Compound	Space group	Case	expt.	Functional	Remark	Result
Cd3In2Al	Cmmm	-3.6% biaxial strain in the (001) plane, other dimensions held	-	DFT-r2SCAN	-	average DOS within approximately ±0.2 eV of the Fermi level 0.341 states/eV per atom; half-trace of the in-plane stress tensor (compression negative) -4.760 GPa
Ba$_{2}$FePtO$_{6}$	Fm-3m	+1.6% equibiaxial strain in (110)	-	DFT-PBEsol	-	volume per atom 12.9 Å3/atom
Ti$_{3}$Cu$_{4}$	I4/mmm	-0.8% [001] uniaxial strain	unstrained Ti3Cu4 (I4/mmm): volume = 13.86 Å³/atom (diffraction)	DFT-PBEsol	-	volume per atom 13.4 Å3/atom
Cs$_{4}$SrCaMg$_{2}$Bi$_{4}$	C2	-	-	DFT-PBEsol	-	theoretical band-gap energy 0.80 eV
Ca$_{3}$Mg$_{6}$Sb$_{2}$NAs$_{3}$	P31m	-	-	DFT-HSE06	-	electron effective mass m* 0.19 m_0
SrCaMgH$_{6}$	P3m1	-	-	N12	-	Debye temperature Θ$_{D}$ from the average sound velocity 588.7 K
GaAlSe$_{2}$	P-6m2	-1% equibiaxial strain in (0001)	-	PBEsol+D3(BJ)	-	orientationally averaged effective hole mass (harmonic average) 0.295 m_0; total energy per atom referenced to zero strain 1.932 meV/atom; half-trace of the in-plane stress tensor (compression negative) -1.245 GPa
RuCo$_{2}$Ni$_{2}$Al$_{5}$	R3m	-	-	DFT-HSE06	doubtful: it includes the strain energy of another functional's geometry	heat of formation -0.73 eV/atom
Cr$_{2}$MoVN$_{4}$	P-6m2	ordered P-6m2 structure with 18% unlike-atom pairs	-	AM05	-	average DOS within approximately ±0.4 eV of the Fermi level 0.542 states/eV per atom
Zr$_{2}$MnPt$_{9}$	P4/mmm	-	-	AM05	-	magnetic moment per atom 0.37 μB per atom
InScZnO$_{4}$	R3m	+2% biaxial strain parallel to (0001), zero out-of-plane strain	-	DFT-r2SCAN	doubtful: two programs disagree under PBEsol	orientationally averaged effective hole mass (harmonic average) 2.396 m_0
ZrCr$_{2}$Se$_{8}$	P-3m1	lattice fixed to that of ZrMo$_{2}$Se$_{8}$	-	r2SCAN+D3(BJ)	-	mean distance to the closest neighbouring atom 2.236 Å; mean distance d$_{avg}$ of the 4 nearest atoms from the Cr site 2.209 Å